Calculated properties

Q: What does PET-MAD-S 1.6 (machine-learned potential) give for Pt2Si (space group I4/mmm) (+3% biaxial strain in the (001) plane, other dimensions held) (remark: without LO-TO splitting)?
A: The highest optical phonon frequency at Γ is 280 cm^-1.

Q: What does r²SCAN give for trigonal Hf₂TiC₂N (space group P3m1) (remark: without LO-TO splitting)?
A: The highest optical phonon frequency at Γ is 673 cm^-1.

Q: What does PBEsol give for carbon dioxide phase V (remark: without LO-TO splitting)?
A: The highest optical phonon frequency at Γ is 1089 cm^-1.
When CO2 (alpha-CO2 (cubic), Pa-3) is measured, the highest zone-centre phonon is 2344 cm⁻¹ (film, 65 K, infrared transmission spectroscopy).

Q: What does PBEsol give for trigonal MgCdBeS₃ (space group P3m1) (remark: without LO-TO splitting)?
A: The highest optical phonon frequency at Γ is 590 cm^-1.

Task: estimate the PBEsol result for tetragonal BInN₂ (space group I4̄2d) (remark: without LO-TO splitting).
Answer: highest optical phonon frequency at Γ 824 cm^-1

Task: estimate the PBEsol result for cubic BaF2 (space group Fm-3m) (remark: without LO-TO splitting).
Answer: highest optical phonon frequency at Γ 243 cm^-1
Experiment gives it a highest zone-centre phonon of 240.9 cm⁻¹ (fluorite, single crystal, 300 K, Raman spectroscopy).

Q: What does r²SCAN give for Zr2RuC (space group P63/mmc) (remark: without LO-TO splitting)?
A: The highest optical phonon frequency at Γ is 511 cm^-1.

Q: What does PBEsol give for zirconium nickel tin half-Heusler (remark: without LO-TO splitting)?
A: The highest optical phonon frequency at Γ is 231 cm^-1.

Q: What does SevenNet-0 (machine-learned potential) give for HfZr3N4 (space group P4/mmm) (remark: without LO-TO splitting)?
A: The highest optical phonon frequency at Γ is 447 cm^-1.

Task: estimate the PBEsol result for BNO4 (space group I-4) (remark: without LO-TO splitting).
Answer: highest optical phonon frequency at Γ 981 cm^-1

Q: What does optB88-vdW give for rhombohedral dibarium nitride (space group R3̄m) (+3% biaxial strain in the (0001) plane, other dimensions held) (remark: without LO-TO splitting)?
A: The highest optical phonon frequency at Γ is 300 cm^-1.

Q: What does PET-OMat-S (machine-learned potential) give for rhombohedral CuZnSTe (space group R3m) (remark: without LO-TO splitting)?
A: The highest optical phonon frequency at Γ is 316 cm^-1.

Q: What does MACE-MPA-0 (machine-learned potential) give for rhombohedral InBNSb (space group R3m) (remark: without LO-TO splitting)?
A: The highest optical phonon frequency at Γ is 650 cm^-1.

Q: What does PET-OMAD-S (machine-learned potential) give for laurite (ruthenium disulfide) (remark: without LO-TO splitting)?
A: The highest optical phonon frequency at Γ is 421 cm^-1.

Task: estimate the PBEsol result for alpha-titanium (space group P6₃/mmc) (+1.6% biaxial strain in the (0001) plane) (remark: without LO-TO splitting).
Answer: highest optical phonon frequency at Γ 207 cm^-1

Q: What does r²SCAN give for anti-NiAs-type niobium nitride (-1% biaxial strain in the (0001) plane) (remark: without LO-TO splitting)?
A: The highest optical phonon frequency at Γ is 677 cm^-1.

Q: What does PBEsol give for NiAgRh2 (space group I4/mmm) (remark: without LO-TO splitting)?
A: The highest optical phonon frequency at Γ is 250 cm^-1.

Task: estimate the PBEsol result for zinc-blende InP (space group F-43m) (-2.25% uniaxial strain along [001]) (remark: without LO-TO splitting).
Answer: highest optical phonon frequency at Γ 299 cm^-1
When unstrained InP (zincblende, F-43m) is measured, the highest zone-centre phonon is 308.2 cm⁻¹ (4.2 K, quoted from earlier work).

Q: What does PBEsol give for 2H-silicon (at 2 GPa) (remark: without LO-TO splitting)?
A: The highest optical phonon frequency at Γ is 514 cm^-1.
In experiments on Si (4-layer polytype, P63/mmc) at ambient pressure, the highest zone-centre phonon is 516 cm⁻¹ (powder, Raman at room temperature).

Task: estimate the PET-OMat-S+D3(BJ) (machine-learned potential) result for 2H-SnS2 (space group P-3m1) (remark: without LO-TO splitting).
Answer: highest optical phonon frequency at Γ 337 cm^-1
Measurements on SnS2 (P-3m1) find a highest zone-centre phonon of 339 cm⁻¹ (single crystal, room-temperature far-infrared reflectivity).

Task: estimate the PBEsol result for tetragonal ordered Mg₀.₅Hg₀.₅S (space group P4̄m2) (+1% biaxial strain in the (001) plane) (remark: without LO-TO splitting).
Answer: highest optical phonon frequency at Γ 346 cm^-1

Q: What does PBEsol give for 6H-silicon carbide (+0.8% uniaxial strain along [0001]) (remark: without LO-TO splitting)?
A: The highest optical phonon frequency at Γ is 919 cm^-1.
As measured, unstrained SiC (3C (zinc blende), F-43m) has a highest zone-centre phonon of 797.5 cm⁻¹ (292 K, FTIR reflectance).

Q: What does PBEsol give for cuprite (cuprous oxide) (+1.5% uniaxial strain along [001], other dimensions held) (remark: without LO-TO splitting)?
A: The highest optical phonon frequency at Γ is 641 cm^-1.
Experiment gives unstrained Cu2O (Pn-3m) a highest zone-centre phonon of 79 meV (Γ4- (Γ15-) mode).

Q: What does PBEsol give for tetragonal Ti₂NbCN₂ (space group I4/mmm) (remark: without LO-TO splitting)?
A: The highest optical phonon frequency at Γ is 658 cm^-1.

Q: What does r²SCAN give for rhombohedral RbO₃F (space group R3m) (remark: without LO-TO splitting)?
A: The highest optical phonon frequency at Γ is 1028 cm^-1.

Q: What does PBEsol give for tetragonal calcium thioaluminate (space group I4̄) (remark: without LO-TO splitting)?
A: The highest optical phonon frequency at Γ is 464 cm^-1.

Task: estimate the PET-MAD-S 1.6 (machine-learned potential) result for tetragonal B₂AsSb (space group P4̄m2) (remark: without LO-TO splitting).
Answer: highest optical phonon frequency at Γ 697 cm^-1

Q: What does PBEsol give for rhombohedral Ba₂CuO₂Cl (space group R3̄m) (+1% uniaxial strain along [0001]) (remark: without LO-TO splitting)?
A: The highest optical phonon frequency at Γ is 643 cm^-1.

Task: estimate the PBEsol result for trigonal TiSiC₂ (space group P3m1) (+1% uniaxial strain along [0001]) (remark: without LO-TO splitting).
Answer: highest optical phonon frequency at Γ 719 cm^-1

Task: estimate the PBE result for diamond (carbon) (remark: without LO-TO splitting).
Answer: highest optical phonon frequency at Γ 1294 cm^-1
Experimentally, it has a highest zone-centre phonon of 1332.3 cm⁻¹ (diamond, Raman).

Q: What does PBEsol give for zinc-blende ZnS (space group F-43m) (remark: without LO-TO splitting)?
A: The highest optical phonon frequency at Γ is 280 cm^-1.
Experimentally, it has a highest zone-centre phonon of 277.5 cm⁻¹ (16 K, Raman scattering).

Q: What does AM05 give for CuY (space group Pm-3m) (remark: without LO-TO splitting)?
A: The highest optical phonon frequency at Γ is 147 cm^-1.